Computed values

MoCo3 (space group Pm-3m, no. 221) by PET-OMat-S (machine-learned potential) -> volume 11 Å³ per atom; vs measured: MoCo3 (P63/mmc): volume = 11.69 Å³/atom (diffraction)